With GGA-PBE, we obtain for Y4Fe16B3C (P-6m2) a magnetic moment of 1.3 μB/atom. With GGA-PBE, we obtain for TiSiC₂ (P6₃mc) (remark: doubtful) a hole mass (harmonic mean over directions) of 0.707 m_e. With PW91, we obtain for GeSi₂ (P3m1) (uniaxially strained by +2% along [0001], zero transverse strain) a hole mass (harmonic mean over directions) of 0.153 m_e, an energy relative to the unstrained cell of 4.467 meV/atom and a uniaxial stress, positive in tension of 3.310 GPa. With GGA-PBEsol, we obtain for akimotoite (MgSiO3) (R-3) (at 2.5 GPa) (remark: doubtful) a hole mass (harmonic mean over directions) of 2.179 m_e. Calculations on Ru₅Rh (Pmm2) (+1.5% uniaxial deformation along [100]) with GGA-PBE yield a volume of 14 Å³/atom. With GGA-PBEsol, we obtain for stannite CuZn₂GaS₄ a volume of 19 Å³/atom. As measured, it has a volume of 19.03 Å³/atom (299 K, diffraction). With GGA-PBEsol, we obtain for MgZn5O6 (C222) (-1.5% uniaxial strain along [001]) an electron effective mass of 0.18 m_e. Calculations on MgCdGa4O8 (F-43m) (-2% biaxial strain in the (001) plane) with GFN1-xTB (tight binding) yield an energy relative to the unstrained cell of 2.558 meV/atom and a mean in-plane stress, positive in tension of -1.825 GPa. With SevenNet-0 (machine-learned potential), we obtain for Ag₂InN₂I (I4̄m2) (+1.5% biaxial strain parallel to (001), zero out-of-plane strain) an energy relative to the unstrained cell of 5.195 meV/atom and a mean in-plane stress, positive in tension of 2.903 GPa. Calculations on Cd₄Mn₂S₃Se₃ (P3m1) with PET-OMat-S (machine-learned potential) yield a volume of 27 Å³/atom. With WC, we obtain for rhombohedral KNbO₃ (-0.8% biaxial strain parallel to (0001)) an electron effective mass of 0.82 m_e. Calculations on MnP-type NiSi (Pnma) (+1% biaxial strain parallel to (001)) with GGA-PBEsol yield a longest distance from Si to its first shell of neighbours of 2.690 Å and a strain normal to the (001) plane of -1.067 %. Calculations on NbTi₃Si₂Ge₂ (Pmmm) (pressurized to 2.5 GPa) with GGA-PBEsol yield a longest distance from Ti to its first shell of neighbours of 2.934 Å and a change in volume of -1.764 %. Calculations on FeCo₂Ni (Pmmm) with PET-OMat-S (machine-learned potential) (remark: without LO-TO splitting) yield a highest zone-center phonon of 265 cm-1. With MACE-MPA-0 (machine-learned potential), we obtain for FeCoSn2 (P2/m) a formation energy of -0.1 eV/atom. Calculations on HfZn₃ (Pm3̄m) with PET-OMAD-S (machine-learned potential) yield a bulk modulus of 75 GPa. With MACE-MPA-0+D3(BJ) (machine-learned potential), we obtain for PbTiO₂Se (P4/mmm) a lowest optical phonon at the zone centre (negative if imaginary) of -317.4 cm⁻¹. Calculations on Sr5V3Fe2O15 (P-3m1) with PBE+U yield a formation energy of -2.7 eV/atom. With PET-OMAD-S (machine-learned potential), we obtain for NaZn2 (P6/mmm) a shear modulus (Hill average) of 19.81 GPa, a Young's modulus (Hill average) of 49.63 GPa, an elastic constant C11 of 85.44 GPa, an elastic constant C12 of 17.06 GPa, an elastic constant C13 of 24.07 GPa and an elastic constant C33 of 31.51 GPa. Calculations on YBaCuFeO5 (P4mm) (+2.4% biaxial strain in the (001) plane, other dimensions held) with GGA-PBEsol yield a density of states within about 0.2 eV of the Fermi level of 0.236 states/eV per atom, a spin polarisation near the Fermi level of 7.19 %, a largest spin moment on one atom of 3.528 μB, an energy relative to the unstrained cell of 17.53 meV/atom and a mean in-plane stress, positive in tension of 9.249 GPa. Calculations on HfZrCN (P4/mmm) with PET-MAD-S 1.6 (machine-learned potential) yield a formation energy of -1.6 eV/atom. With LDA, we obtain for defect chalcopyrite ZnGa2S4 (I-4) (-1% uniaxial strain along [100]) a computed band gap of 2.2 eV. Calculations on TaNb₂CN₂ (P6̄m2) with r²SCAN yield a computed band gap of 0.0 eV. With PBE+D3(BJ), we obtain for Sn3Se4Te2 (P-3m1) (+1% biaxial strain in the (0001) plane) (remark: doubtful: the k-mesh, or the interpolation on it, may be too coarse) a density of states within about 0.2 eV of the Fermi level of 0.274 states/eV per atom. Calculations on ScGe2TaO6 (Fm-3m) (at 4.5 GPa) with HSE yield a computed band gap of 2.8 eV. With LAK, we obtain for AlGaPAs (Pmc2₁) a hole mass (harmonic mean over directions) of 0.330 m_e. With rev-vdW-DF2, we obtain for SnGeO₂ (P4/nmm) (+0.75% biaxial strain parallel to (001)) a computed smallest direct gap of 1.933 eV. Calculations on Ta2O5 (Pmm2) with GGA-PBEsol yield a volume of 12 Å³/atom. Measurements on Ta2O5 (Pmmm) find a volume of 12.73 Å³/atom (diffraction). Calculations on AuPAsI (Pmm2) with r2SCAN+rVV10 (remark: doubtful: it includes the strain energy of another functional's geometry) yield a formation energy of 0.3 eV/atom. Calculations on MnFeNi₆ (P4/mmm) (pressurized to 2.5 GPa) with GGA-PBEsol yield a volume of 11 Å³/atom. With r2SCAN+SOC, we obtain for Cu₃GaN (Pm3̄m) a density of states within about 0.2 eV of the Fermi level of 0.362 states/eV per atom. Calculations on La3Ti2N3O4 (I-4m2) (+1% uniaxial strain along [110]) with GGA-PBE yield an electron effective mass of 0.48 m_e.